First-principles data

ordered BeSe0.5S0.5 (#115), superlattice with a 4 + 4 repeat | PET-OMAD-S (machine-learned potential) | lattice thermal conductivity (κ_xx + κ_yy + κ_zz)/3 at 300 K 62.98 W/(m·K) | lattice contribution to the thermal conductivity normal to the c axis at 300 K 76.50 W/(m·K) | lattice thermal conductivity parallel to c (300 K) 35.95 W/(m·K) | orientation-averaged phonon thermal conductivity at 300 K for isotopically pure material 89.32 W/(m·K)
half-Heusler yttrium platinum antimonide, external pressure of 2 GPa | PET-OMAD-S (machine-learned potential) | lattice thermal conductivity (κ_xx + κ_yy + κ_zz)/3 at 300 K 7.460 W/(m·K) | orientation-averaged phonon thermal conductivity at 300 K for isotopically pure material 7.494 W/(m·K)
wurtzite carborundum, uniaxially strained by +1.2% along [0001] | PET-MAD-S 1.6 (machine-learned potential) | lattice thermal conductivity (κ_xx + κ_yy + κ_zz)/3 at 300 K 430.2 W/(m·K) | lattice contribution to the thermal conductivity normal to the c axis at 300 K 448.7 W/(m·K) | lattice thermal conductivity parallel to c (300 K) 393.1 W/(m·K) | orientation-averaged phonon thermal conductivity at 300 K for isotopically pure material 471.9 W/(m·K); vs observed: SiC (6H, P63mc): thermal conductivity 4.9 W/(cm K) (single crystal, in the basal plane, 300 K, n-type, N impurity 1e17 per cm3, longitudinal heat flow); unstrained SiC (4H, P63mc): thermal conductivity 345 W/(m K) (single crystal, along c, 300 K, semi-insulating); unstrained SiC (6H, P63mc): thermal conductivity 4.9 W/(cm K), or 490 W/(m K) (298 K)
zinc-blende beryllium selenide (#216), uniaxially strained by -0.75% along [111] | PET-OMAD-S+D3(BJ) (machine-learned potential) | lattice thermal conductivity (κ_xx + κ_yy + κ_zz)/3 at 300 K 122.1 W/(m·K) | lattice contribution to the thermal conductivity normal to the c axis at 300 K 121.5 W/(m·K) | lattice thermal conductivity parallel to c (300 K) 123.5 W/(m·K) | orientation-averaged phonon thermal conductivity at 300 K for isotopically pure material 261.2 W/(m·K)
antifluorite disodium telluride, -2.4% equibiaxial strain in (001) | PET-OMat-S (machine-learned potential) | lattice thermal conductivity (κ_xx + κ_yy + κ_zz)/3 at 300 K 3.525 W/(m·K) | lattice contribution to the thermal conductivity normal to the c axis at 300 K 3.446 W/(m·K) | lattice thermal conductivity parallel to c (300 K) 3.684 W/(m·K) | orientation-averaged phonon thermal conductivity at 300 K for isotopically pure material 3.560 W/(m·K)
BaMg2Sb2 (#164), +1.6% equibiaxial strain in (0001) | PET-OMAD-S+D3(BJ) (machine-learned potential) | lattice thermal conductivity (κ_xx + κ_yy + κ_zz)/3 at 300 K 6.193 W/(m·K) | lattice contribution to the thermal conductivity normal to the c axis at 300 K 6.278 W/(m·K) | lattice thermal conductivity parallel to c (300 K) 6.023 W/(m·K) | orientation-averaged phonon thermal conductivity at 300 K for isotopically pure material 6.293 W/(m·K)
antifluorite dilithium telluride | DFT-PBEsol | lattice thermal conductivity (κ_xx + κ_yy + κ_zz)/3 at 300 K 8.548 W/(m·K) | orientation-averaged phonon thermal conductivity at 300 K for isotopically pure material 9.269 W/(m·K)
layered α-lithium aluminium oxide | DFT-PBEsol | lattice thermal conductivity (κ_xx + κ_yy + κ_zz)/3 at 300 K 23.78 W/(m·K) | lattice contribution to the thermal conductivity normal to the c axis at 300 K 30.54 W/(m·K) | lattice thermal conductivity parallel to c (300 K) 10.24 W/(m·K) | orientation-averaged phonon thermal conductivity at 300 K for isotopically pure material 24.74 W/(m·K); vs observed: LiAlO2 (P41212): thermal conductivity 13.5 W/(m K) (300 K, experimental value quoted from Ortiz et al.)
lithium fluoride, external pressure of 4.5 GPa | PET-MAD-S 1.6 (machine-learned potential) | lattice thermal conductivity (κ_xx + κ_yy + κ_zz)/3 at 300 K 23.29 W/(m·K) | orientation-averaged phonon thermal conductivity at 300 K for isotopically pure material 23.53 W/(m·K); vs observed: LiF (Fm-3m) at ambient pressure: thermal conductivity 17.6 W/(m K) (300 K)
nordenskiöldine (CaB2SnO6) | PET-OMAD-S (machine-learned potential) | lattice thermal conductivity (κ_xx + κ_yy + κ_zz)/3 at 300 K 9.463 W/(m·K) | lattice contribution to the thermal conductivity normal to the c axis at 300 K 10.76 W/(m·K) | lattice thermal conductivity parallel to c (300 K) 6.863 W/(m·K) | orientation-averaged phonon thermal conductivity at 300 K for isotopically pure material 9.694 W/(m·K)
ordered Al0.75In0.25P (#215) | PET-OMat-S (machine-learned potential) | lattice thermal conductivity (κ_xx + κ_yy + κ_zz)/3 at 300 K 29.95 W/(m·K) | orientation-averaged phonon thermal conductivity at 300 K for isotopically pure material 30.03 W/(m·K)
germanium carbide (#166), uniaxially strained by +1% along [1-100] | PET-MAD-S 1.6 (machine-learned potential) | lattice thermal conductivity (κ_xx + κ_yy + κ_zz)/3 at 300 K 98.07 W/(m·K) | lattice contribution to the thermal conductivity normal to the c axis at 300 K 113.4 W/(m·K) | lattice thermal conductivity parallel to c (300 K) 67.36 W/(m·K) | orientation-averaged phonon thermal conductivity at 300 K for isotopically pure material 165.3 W/(m·K)
KLiS (#129) | PET-OMat-S (machine-learned potential) | lattice thermal conductivity (κ_xx + κ_yy + κ_zz)/3 at 300 K 2.571 W/(m·K) | lattice contribution to the thermal conductivity normal to the c axis at 300 K 2.951 W/(m·K) | lattice thermal conductivity parallel to c (300 K) 1.812 W/(m·K) | orientation-averaged phonon thermal conductivity at 300 K for isotopically pure material 2.598 W/(m·K)
calcite calcium carbonate, uniaxially strained by -1.5% along [0001] | PET-OMAD-S (machine-learned potential) | lattice thermal conductivity (κ_xx + κ_yy + κ_zz)/3 at 300 K 3.103 W/(m·K) | lattice contribution to the thermal conductivity normal to the c axis at 300 K 3.007 W/(m·K) | lattice thermal conductivity parallel to c (300 K) 3.295 W/(m·K) | orientation-averaged phonon thermal conductivity at 300 K for isotopically pure material 3.116 W/(m·K); vs observed: unstrained CaCO3 (R-3c): thermal conductivity 4.64 W/(m K) (in the basal plane, 273 K), thermal conductivity 5.52 W/(m K) (along c, 273 K); unstrained CaCO3 (calcite, R-3c): thermal conductivity 3.6 W/(m K) (298 K, average of literature measurements, mostly 20-35 C)
cubic diamond (carbon), external pressure of 10 GPa | DFT-PBEsol | lattice thermal conductivity (κ_xx + κ_yy + κ_zz)/3 at 300 K 2586 W/(m·K) | orientation-averaged phonon thermal conductivity at 300 K for isotopically pure material 3522 W/(m·K); vs observed: C (diamond, Fd-3m) at ambient pressure: thermal conductivity 2000 W/(m K)
delafossite ScCuO2 (#166) | DFT-PBEsol (remark: doubtful) | lattice thermal conductivity (κ_xx + κ_yy + κ_zz)/3 at 300 K 15.77 W/(m·K) | lattice thermal conductivity parallel to c (300 K) 16.54 W/(m·K) | orientation-averaged phonon thermal conductivity at 300 K for isotopically pure material 15.96 W/(m·K)
CaMg3S4 (Pm-3m) | PET-MAD-S 1.6 (machine-learned potential) | lattice thermal conductivity (κ_xx + κ_yy + κ_zz)/3 at 300 K 7.828 W/(m·K) | orientation-averaged phonon thermal conductivity at 300 K for isotopically pure material 7.947 W/(m·K)
K4BeAs2 (#166) | PET-OMat-S (machine-learned potential) | lattice thermal conductivity (κ_xx + κ_yy + κ_zz)/3 at 300 K 0.967 W/(m·K) | lattice contribution to the thermal conductivity normal to the c axis at 300 K 0.996 W/(m·K) | lattice thermal conductivity parallel to c (300 K) 0.909 W/(m·K) | orientation-averaged phonon thermal conductivity at 300 K for isotopically pure material 0.968 W/(m·K)
rorisite (CaFCl), external pressure of 6 GPa | PET-OMAD-S+D3(BJ) (machine-learned potential) | lattice thermal conductivity (κ_xx + κ_yy + κ_zz)/3 at 300 K 8.052 W/(m·K) | lattice contribution to the thermal conductivity normal to the c axis at 300 K 8.939 W/(m·K) | lattice thermal conductivity parallel to c (300 K) 6.277 W/(m·K) | orientation-averaged phonon thermal conductivity at 300 K for isotopically pure material 8.296 W/(m·K)
gallium mononitride | PET-MAD-S 1.6 (machine-learned potential) | lattice thermal conductivity (κ_xx + κ_yy + κ_zz)/3 at 300 K 215.2 W/(m·K) | lattice contribution to the thermal conductivity normal to the c axis at 300 K 214.8 W/(m·K) | lattice thermal conductivity parallel to c (300 K) 216.1 W/(m·K) | orientation-averaged phonon thermal conductivity at 300 K for isotopically pure material 291.9 W/(m·K); vs observed: thermal conductivity 2.3 W/(cm K) (bulk), thermal conductivity 2 W/(cm K) (single crystal, 1e+18 carriers per cm³, in the basal plane, 298 K, n-type, laser flash), thermal conductivity 2 W/(cm K) (single crystal, 1e+18 carriers per cm³, along c, 298 K, n-type, laser flash)
AlB2N3 (#119) | PET-OMat-S (machine-learned potential) | lattice thermal conductivity (κ_xx + κ_yy + κ_zz)/3 at 300 K 164.1 W/(m·K) | lattice contribution to the thermal conductivity normal to the c axis at 300 K 190.7 W/(m·K) | orientation-averaged phonon thermal conductivity at 300 K for isotopically pure material 175.6 W/(m·K)
InAl2N3 (#119) | PET-OMat-S (machine-learned potential) | lattice thermal conductivity (κ_xx + κ_yy + κ_zz)/3 at 300 K 83.32 W/(m·K) | lattice contribution to the thermal conductivity normal to the c axis at 300 K 101.6 W/(m·K) | orientation-averaged phonon thermal conductivity at 300 K for isotopically pure material 83.81 W/(m·K)
ordered Ga0.5Al0.5As (#156), external pressure of 4 GPa | PET-OMat-S+D3(BJ) (machine-learned potential) | lattice thermal conductivity (κ_xx + κ_yy + κ_zz)/3 at 300 K 32.95 W/(m·K) | lattice contribution to the thermal conductivity normal to the c axis at 300 K 34.32 W/(m·K) | lattice thermal conductivity parallel to c (300 K) 30.22 W/(m·K) | orientation-averaged phonon thermal conductivity at 300 K for isotopically pure material 33.37 W/(m·K); vs observed: Ga0.5Al0.5As (alloy, F-43m) at ambient pressure: thermal conductivity 11 W/(m K) (alloy)
delafossite CuAlO2 (R-3m), +0.75% uniaxial strain along [11-20] | PET-OMAD-S (machine-learned potential) | lattice thermal conductivity (κ_xx + κ_yy + κ_zz)/3 at 300 K 44.54 W/(m·K) | lattice contribution to the thermal conductivity normal to the c axis at 300 K 41.32 W/(m·K) | lattice thermal conductivity parallel to c (300 K) 50.99 W/(m·K) | orientation-averaged phonon thermal conductivity at 300 K for isotopically pure material 45.07 W/(m·K); vs observed: unstrained CuAlO2 (delafossite, R-3m): thermal conductivity 3.5 W/(m K) (298 K), thermal conductivity 3.5 W/(m K) (298 K, bulk material)
zinc-blende ZnS (F-43m), at 1.5 GPa | DFT-PBEsol | lattice thermal conductivity (κ_xx + κ_yy + κ_zz)/3 at 300 K 43.38 W/(m·K) | orientation-averaged phonon thermal conductivity at 300 K for isotopically pure material 51.48 W/(m·K); vs observed: ZnS (F-43m) at ambient pressure: thermal conductivity 27 W/(m K) (m-ZnS grade)
ordered Sc0.75In0.25N (#166) | PET-OMAD-S (machine-learned potential) | lattice thermal conductivity (κ_xx + κ_yy + κ_zz)/3 at 300 K 11.30 W/(m·K) | lattice contribution to the thermal conductivity normal to the c axis at 300 K 13.24 W/(m·K) | lattice thermal conductivity parallel to c (300 K) 7.432 W/(m·K) | orientation-averaged phonon thermal conductivity at 300 K for isotopically pure material 11.31 W/(m·K)
antifluorite dilithium selenide | PET-OMat-S (machine-learned potential) | lattice thermal conductivity (κ_xx + κ_yy + κ_zz)/3 at 300 K 8.572 W/(m·K) | orientation-averaged phonon thermal conductivity at 300 K for isotopically pure material 9.185 W/(m·K)
zinc-blende ZnO, +0.75% equibiaxial strain in (001) | PET-OMat-S (machine-learned potential) | lattice thermal conductivity (κ_xx + κ_yy + κ_zz)/3 at 300 K 52.31 W/(m·K) | lattice contribution to the thermal conductivity normal to the c axis at 300 K 51.24 W/(m·K) | lattice thermal conductivity parallel to c (300 K) 54.46 W/(m·K) | orientation-averaged phonon thermal conductivity at 300 K for isotopically pure material 57.33 W/(m·K); vs observed: unstrained ZnO (P63mc): thermal conductivity 54 W/(m K) (300 K, handbook value), thermal conductivity 54 W/(m K) (single crystal, along c, 300 K); unstrained ZnO (wurtzite, P63mc): thermal conductivity 60 W/(m K) (in the basal plane)
nitrate of potash (#160), external pressure of 16 GPa | PET-MAD-S 1.6+D3(BJ) (machine-learned potential) | lattice thermal conductivity (κ_xx + κ_yy + κ_zz)/3 at 300 K 5.540 W/(m·K) | lattice contribution to the thermal conductivity normal to the c axis at 300 K 6.348 W/(m·K) | lattice thermal conductivity parallel to c (300 K) 3.925 W/(m·K) | orientation-averaged phonon thermal conductivity at 300 K for isotopically pure material 5.556 W/(m·K); vs observed: KNO3 (Pnma) at ambient pressure: thermal conductivity 2.1 W/(m K) (polycrystal, 273 K, pressed at 8000 atm), thermal conductivity 2.1 W/(m K) (273 K, sample pressed at 8000 atm); KNO3 (orthorhombic, Pnma) at ambient pressure: thermal conductivity 2.1 W/(m K) (polycrystal, 298 K)
cubic boron monoarsenide | DFT-PBEsol | lattice thermal conductivity (κ_xx + κ_yy + κ_zz)/3 at 300 K 1182 W/(m·K) | orientation-averaged phonon thermal conductivity at 300 K for isotopically pure material 1356 W/(m·K); vs observed: thermal conductivity 1300 W/(m K) (zincblende, single crystal, 298 K)
Li2O (Fm-3m) | PET-OMat-S (machine-learned potential) | lattice thermal conductivity (κ_xx + κ_yy + κ_zz)/3 at 300 K 19.99 W/(m·K) | orientation-averaged phonon thermal conductivity at 300 K for isotopically pure material 20.68 W/(m·K)
zinc-blende AlP (F-43m), +2% uniaxial strain along [001] | PET-OMAD-S (machine-learned potential) | lattice thermal conductivity (κ_xx + κ_yy + κ_zz)/3 at 300 K 84.27 W/(m·K) | lattice contribution to the thermal conductivity normal to the c axis at 300 K 82.71 W/(m·K) | lattice thermal conductivity parallel to c (300 K) 87.41 W/(m·K) | orientation-averaged phonon thermal conductivity at 300 K for isotopically pure material 84.27 W/(m·K); vs observed: unstrained AlP (cubic, F-43m): thermal conductivity 92 W/(m K)